First-principles data

When the V_Ni^× defect in ZnNi2Ca2 in Immm, No. 71 (40-atom supercell) is calculated with DFT (PBEsol), the density of states within about 0.4 eV of the Fermi level is 0.553 states/eV per atom.
When Cu substituting for Ag (site 2 of 3) in Ni2AgIn in P-6m2 (1 in 9) is calculated with r²SCAN+SOC (remark: doubtful: it includes the strain energy of another functional's geometry), the substitution energy is 0.19 eV.
We ran BLYP on the (111) facet of ReTl2Cl6 in Fm-3m, No. 225 (5.6 Å thick film) (remark: not the ground state; doubtful: it includes the strain energy of another functional's geometry) and found that its surface energy is 0.04 J/m2.
We ran r2SCAN meta-GGA on the V_Bi^× defect in BiTl2LaSe4 in P2/m, No. 10 (32-atom supercell) and found that its mean outward shift of the defect site's first shell of neighbours is 0.331 Å and its largest shift of a host atom is 0.779 Å.
When the V_Rh^× defect in AgRhMg3 in Cmcm, No. 63 (30-atom supercell) is calculated with SCAN+rVV10, the density of states within about 0.4 eV of the Fermi level is 0.367 states/eV per atom.
When the (110) facet of Mo8Ta in I4/mmm, No. 139 (13.3 Å thick film) is calculated with HSE12s, the work function is 4.54 eV.
When Hg substituting for In (site 1 of 2) in In3GaAl2Sb6 in P2 (1 in 6) is calculated with r²SCAN+D3(BJ)-ATM, the substitution energy is 1.03 eV.
We ran MS0 on Ni3In in Pm-3m and found that its density of states within about 0.4 eV of the Fermi level is 0.546 states/eV per atom, its spin polarisation near the Fermi level is -40.34 % and its largest spin moment on one atom is 0.434 μB.
When In5Te2SeS2 in R-3m, No. 166 is calculated with DFT (PBEsol) (remark: without LO-TO splitting), the highest zone-center phonon frequency is 167 cm-1.
When the Au_Hg defect (site 1 of 2) in ZnHgTe2 in P2, No. 3 (1-in-6 replacement) is calculated with HSE06 hybrid DFT, the computed widest gap near the Fermi level is 0.799 eV and the computed gap between filled and empty levels is 0.000 eV.
We ran DFT (PBEsol) on the (100) surface of Au2In2Bi in Cmc21 (6.4 Å film) and found that its work function is 4.21 eV.
We ran r2SCAN meta-GGA on the (110) facet of WNbTa2C4 in P4mm, No. 99 (6.6 Å thick film) and found that its work function is 3.65 eV.
When Sb substituting for S (site 1 of 4) in AgHgPS4 in Pc (1 in 16) is calculated with DFT (PBEsol), the computed widest gap near the Fermi level is 0.717 eV and the computed gap between filled and empty levels is 0.020 eV. In experiments on undoped AgHgPS4 (Pc), the band gap is 2.63 eV (optical band gap).
We ran AM05 on Sr4SiGeO8 in Cmmm and found that its formation energy is -2.83 eV/atom.
We ran vdW-DF-cx on the (100) facet of SnNbHf in I4/mmm, No. 139 (8.0 Å thick film) (remark: doubtful: it includes the strain energy of another functional's geometry) and found that its surface energy is 2.27 J/m2.
When a neutral Zr vacancy in ZrRuAl in P31m (27-atom cell) is calculated with HSE06 hybrid DFT, the density of states within about 0.4 eV of the Fermi level is 0.499 states/eV per atom.
We ran HSEsol on the (010) facet of ZrCa2O4 in Pbam, No. 55 (4.9 Å thick film) (remark: doubtful: it includes the strain energy of another functional's geometry) and found that its surface energy is 1.29 J/m2.
We ran HSE06 hybrid DFT on the (001) facet of Pd2Ti in I4/mmm, No. 139 (17.2 Å thick film) and found that its computed band gap is 0.00 eV.
When the (110) surface of Sc4AgCu in P4/mmm (9.1 Å film) is calculated with vdW-DF-cx, the density of states within about 0.2 eV of the Fermi level is 1.280 states/eV per atom and the largest spin moment on one atom is 0.001 μB.
We ran OFR2 on the V_Ga^× defect (site 2 of 3) in Ga3As2Sb in P-4m2, No. 115 (24-atom supercell) and found that its computed gap between filled and empty levels is 0.000 eV.
When the Si_Ga defect (12-fold site) in Ga12PtY4 in Im-3m, No. 229 (1-in-24 replacement) is calculated with r2SCAN meta-GGA (remark: doubtful), the substitution energy is 0.53 eV.
We ran r2SCAN meta-GGA on Pt2Pd4B in Fddd and found that its lattice constant a is 5.736 Å, its lattice constant b is 8.028 Å and its lattice constant c is 17.19 Å.
When GaCu2AgS4 in I-42m, No. 121 is calculated with PBEsol+DMFT, the largest lasting moment of a d shell in the paramagnet is 0.028 μB and the largest instantaneous moment of a d shell is 0.454 μB.
When the (11-20) facet of La3P2S in P-3m1, No. 164 (6.3 Å thick film) is calculated with MACE-MPA-0 (machine-learned potential), the surface energy is 1.16 J/m2.